We ran Tersoff (force field) on Ge3Si (space group P3m1) (-1% uniaxial strain along [0001]) and found that its cell volume per atom is 21.8 Å³ per atom.
When InAlP2 (indium aluminum phosphide) (space group P-4m2) (-2% uniaxial strain along [001]) is calculated with GFN1-xTB (tight binding), the elastic strain energy is 1.430 meV per atom and the uniaxial normal stress (compression negative) is -0.942 GPa.
When Zr2WC (zirconium tungsten carbide) (space group P63/mmc) is calculated with PET-OMat-S (machine-learned potential) (remark: without LO-TO splitting), the top zone-centre optical mode is 580 cm^-1.
When w-boron nitride is calculated with LDA, the bulk modulus B0 is 402 GPa. Experiment gives it a bulk modulus of 400 GPa (wurtzite, 300 K).
We ran rev-vdW-DF2 on BiMnS3 (bismuth manganese sulfide) (space group C2/m) (+2.25% biaxial strain in the (010) plane) and found that its cell volume per atom is 22.2 Å³ per atom.
When the Mn-Fe compound MnFe3 (space group P2/m) is calculated with PBE, the cell volume per atom is 11.2 Å³ per atom.
When HfZrN (hafnium zirconium nitride) (space group Pm) (+1.5% biaxial strain in the (001) plane) is calculated with PBEsol, the theoretical band gap Eg is 0.00 eV.
When tetragonal silicon disulfide is calculated with PBE (remark: without LO-TO splitting), the top zone-centre optical mode is 526 cm^-1. Measurements on SiS2 (bulk chain structure of edge-sharing tetrahedra, Ibam) find a highest zone-centre phonon of 630 cm⁻¹ (Raman).
We ran SevenNet-0 (machine-learned potential) on Pb6OS5 (space group C2/m) and found that its Hill shear modulus is 17.28 GPa and its Young's modulus (Voigt–Reuss–Hill average) is 45.06 GPa.
We ran RPBE on Heusler FeCo2In (space group Fm-3m) (+2% uniaxial strain along [111]) (remark: doubtful) and found that its electronic DOS in a window of about ±0.2 eV centered on the Fermi energy is 0.347 states/eV per atom and its spin polarisation in the vicinity of the Fermi level is 17.69 %.
When GeF4 (space group I4/mmm) (at 2 GPa) is calculated with PBE+D3(BJ), the me* is 0.67 m0.
When fcc platinum is calculated with GFN1-xTB (tight binding), the elastic stiffness constant C11 is 196.2 GPa, the elastic stiffness constant C12 is 192.4 GPa and the elastic stiffness constant C44 is -29.86 GPa. Measurements on it find a C11 of 347 GPa (cubic, single crystal, 298 K), a C12 of 251 GPa (fcc) and a C44 of 77 GPa (extrapolated to 0 K).
We ran rev-vdW-DF2 on SnMoS4 (space group P3m1) and found that its calculated density is 4.650 g/cc, its mean NN distance is 2.502 Å, its a is 3.473 Å, its unit cell dimension c is 11.72 Å and its average S-site bond length (3 nearest neighbors) is 2.502 Å.
We ran r²SCAN on TlInP2 (thallium indium phosphide) (space group R3m) (+2% biaxial strain in the (11-20) plane) and found that its cell volume per atom is 27.4 Å³ per atom.
We ran PBEsol on zinc blende cadmium oxide (-1.5% biaxial strain in the (001) plane) and found that its calculated density is 6.562 g/cc, its mean NN distance is 2.194 Å, its shortest O–X distance (X in the first shell) is 2.194 Å, its longest O bond length in the first coordination shell is 2.194 Å and its strain along the (001) plane normal is 2.588 %. As measured, unstrained CdO (Fm-3m) has a density of 8.15 g/cm³ (293 K, crystalline).
When Mn2O3 (space group Ia-3) (+0.75% uniaxial strain along [001]) is calculated with PBE+U, the highest spin magnetic moment among all atomic sites is 4.005 Bohr magnetons. In experiments on unstrained Mn2O3 (Pbca), the ordered moment is 3.3 μB (for Mn, 2 K, neutron powder diffraction).